DFT results

r2SCAN+U+rVV10 gives TiOBr [Pmmn, orthorhombic] a lattice constant a of 3.522 Å, a cell parameter along the b axis of 3.777 Å and a c of 8.505 Å. Experimentally, TiOBr (Pmmn) has a = 3.485 Å (short in-plane axis, on the paper's own axes). rev-vdW-DF2 predicts that A15 Mo3Al [Pm-3n, cubic] has a lattice constant a of 4.947 Å. When it is measured, a = 4.95 Å (A15).